Calculated properties

Task: estimate the HSE06+D3 result for Bi₃SbSe₂Te₄ in Pm.
Answer: computed lowest direct band-gap energy E_dir 0.589 eV and median optical excitation energy 2.767 eV

Q: What does GW (G₀W₀@PBEsol) give for anatase hafnium dioxide in I4₁/amd?
A: The computed lowest direct band-gap energy E_dir is 6.743 eV.
As measured, HfO2 (monoclinic, P21/c) has a smallest direct gap of 5.61 eV (powder, 300 K, diffuse reflectance).